With DFT-PBEsol, we obtain for AgIn$_4$AlSe$_8$ [P$\bar{4}$2m, no. 111] a bulk modulus of 30 GPa.
With DFT-PBEsol, we obtain for InCoSb [F$\bar{4}$3m, no. 216] a bulk modulus of 107 GPa.
With PET-OMat-S (machine-learned potential), we obtain for double perovskite Sr$_2$CoNbO$_6$ [Fm$\bar{3}$m, no. 225] a bulk modulus of 155 GPa.
With DFT-PBEsol, we obtain for ScPdNS [P4/mmm, no. 123] a bulk modulus of 162 GPa.
With MACE-MPA-0 (machine-learned potential), we obtain for Ta$_7$Cr [Pmmm, no. 47] a bulk modulus of 215 GPa.
With DFT-r2SCAN, we obtain for Hf$_2$Co$_3$NiSi$_4$ [C222, no. 21] a bulk modulus of 202 GPa.
With DFT-r2SCAN, we obtain for ordered Sc$_{0.25}$Ga$_{0.5}$Al$_{0.25}$N [I$\bar{4}$, no. 82] a bulk modulus of 183 GPa.
With MACE-MPA-0 (machine-learned potential), we obtain for PtLi7 [Fm-3m] a bulk modulus of 27 GPa.
With PET-OMat-S (machine-learned potential), we obtain for TiNi$_3$ [R$\bar{3}$m, no. 166] a bulk modulus of 196 GPa.
With PET-OMAD-S (machine-learned potential), we obtain for HfPt$_7$ [Fm$\bar{3}$m, no. 225] a bulk modulus of 251 GPa.
Calculations on CrAu$_5$ [C2/m, no. 12] with PET-OMat-S (machine-learned potential) yield a bulk modulus of 63 GPa.
Calculations on In$_2$GaBP$_4$ [I$\bar{4}$2m, no. 121] (on the lattice of In2GaBAs4) with DFT-r2SCAN yield a bulk modulus of 50 GPa.
Calculations on FeCo$_4$Mn [P6/mmm, no. 191] with PET-OMat-S (machine-learned potential) (remark: doubtful: the cell is unstable against strain in DFT) yield a bulk modulus of 117 GPa.
With DFT-HSE06, we obtain for Y2SiSe [R-3m] a bulk modulus of 69 GPa.
With PET-OMAD-S (machine-learned potential), we obtain for CsSbSeTe [R3m] a bulk modulus of 31 GPa.
With DFT-r2SCAN, we obtain for ZrPd$_2$In [Fm$\bar{3}$m, no. 225] a bulk modulus of 153 GPa.
With MACE-MPA-0 (machine-learned potential), we obtain for CuZn$_5$ [Cmmm, no. 65] a bulk modulus of 75 GPa.
Calculations on Sc3Pd2Ga4 [P-6] with PET-OMAD-S (machine-learned potential) yield a bulk modulus of 100 GPa.
With PET-OMAD-S (machine-learned potential), we obtain for TaNb6MoC4 [P3m1] a bulk modulus of 202 GPa.
With DFT-r2SCAN, we obtain for NiAl [P2$_1$3, no. 198] a bulk modulus of 170 GPa. In the lab, NiAl (Pm-3m) shows a bulk modulus of 158 GPa.
With CHGNet 0.3.0 (machine-learned potential), we obtain for Gd$_2$CrO$_6$ [I$\bar{4}$2m, no. 121] a bulk modulus of 104 GPa.
With DFT-HSE06, we obtain for YTaGe [P4/nmm, no. 129] a bulk modulus of 114 GPa.
With SevenNet-l3i5 (machine-learned potential), we obtain for Ag$_2$CdSiSe$_3$Te [Cm, no. 8] (at 0.5 GPa) a bulk modulus of 45 GPa.
With DFT-r2SCAN, we obtain for ordered YTe$_{0.5}$S$_{0.5}$ [P6$_3$/mmc, no. 194] a bulk modulus of 80 GPa.
With rVV10, we obtain for Sn$_2$H$_7$N$_3$O$_2$ [P$\bar{1}$, no. 2] a bulk modulus of 17 GPa.
With SevenNet-l3i5+D3(BJ) (machine-learned potential), we obtain for TeP2O6F2 [P-3] a bulk modulus of 23 GPa.
With DFT-PBEsol, we obtain for Sr$_2$ZrO$_2$Se$_2$ [I4/mmm, no. 139] a bulk modulus of 79 GPa.
With PET-OMAD-S+D3(BJ) (machine-learned potential), we obtain for Al$_7$As$_5$Sb$_2$ [R3m, no. 160] a bulk modulus of 66 GPa.
With DFT-PBEsol, we obtain for Ag$_7$Ga [Fmmm, no. 69] a bulk modulus of 116 GPa.
Calculations on LuIn$_3$C$_3$ [P6$_3$/mmc, no. 194] with DFT-PBEsol yield a bulk modulus of 124 GPa.
With MACE-MPA-0 (machine-learned potential), we obtain for Cs$_2$CdF$_4$ [I4/mmm, no. 139] (on the lattice of Cs2MnF4) a bulk modulus of 42 GPa.
Calculations on MnCo$_2$Fe$_9$ [P4/mmm, no. 123] with PET-OMat-S (machine-learned potential) yield a bulk modulus of 36 GPa.